According to PET-OMat-S (machine-learned potential), Ni2La2Ca(100) in Cmmm (8.3 Å thick film) has a surface energy of 0.59 J/m2.
At the DFT-PBEsol level, Ti8N3O2(110) in C2/m (5.0 Å thick film) shows a calculated band gap of 0.00 eV.
At the DFT-PBEsol level, WTi2ZrN2(010) in Amm2 (13.8 Å thick film) shows a surface energy of 2.10 J/m2.
According to MS-PBEl, an ultrathin sheet of InGeS3 in C2/m (thickness of 2 layers) has an ionization energy of 5.62 eV.
According to DFT-PBEsol, the Zn_Pd defect (site 3 of 3) in Ni3Pd3Co4 in P3m1 (16.7% Zn doping) has a lattice constant a of 2.575 Å, a lattice constant c of 20.48 Å, a mean distance from the doped site to its 12 nearest neighbours of 2.588 Å and a change in volume per atom of -0.958 %.
According to r²SCAN+D4, the Cl_Se defect (site 2 of 5) in Al4Ga4Te3Se5 in P3m1 (1-in-20 replacement) (remark: doubtful: the moment doesn't fit the electron count, so bands are partly filled on this k-mesh) has a net spin moment of the cell of 0.778 μB and a largest spin moment on one atom of 0.053 μB.
At the DFT-r2SCAN level, the O_i (q = 0) defect in Lu2O2Se (lutetium oxyselenide) in P63/mmc (vs. pure elements, 30 atoms/cell) shows a formation energy of -0.17 eV.
At the DFT (LDA) level, S substituting for O (6-fold site) in tetragonal SrTiO3 in I4/mcm (1 in 24) shows a calculated widest gap near the Fermi level of 1.538 eV and a calculated gap between filled and empty levels of 1.538 eV. In the lab, undoped SrTiO3 (perovskite, I4/mcm) shows a band gap of 3.22 eV (single crystal, 8 K, photoluminescence).
According to DFT (LDA), Sn4FeMn(100) in I422 (6.5 Å thick film) has a net magnetic moment of 0.61 μB/atom.
At the DFT-r2SCAN level, Pd4Ca3SrP4 in Pmm2 (remark: doubtful: the cell's symmetry or starting geometry may have kept it from a lower structure) shows a shear modulus (Hill average) of 34.98 GPa and a Young's modulus (Hill average) of 92.31 GPa.
According to optB88-vdW, Al2AsSb in Pmc21 has a hole mass (harmonic mean over directions) of 0.223 m_e, a shear modulus (Hill average) of 32.14 GPa, a Young's modulus (Hill average) of 81.06 GPa, a Poisson's ratio (Hill average) of 0.261 and a Vickers hardness (empirical estimate) of 4.853 GPa.
At the DFT (LDA) level, Pd3Hf(0001) in R-3m (4.6 Å thick film) shows a density of states within about 0.2 eV of the Fermi level of 0.595 states/eV per atom.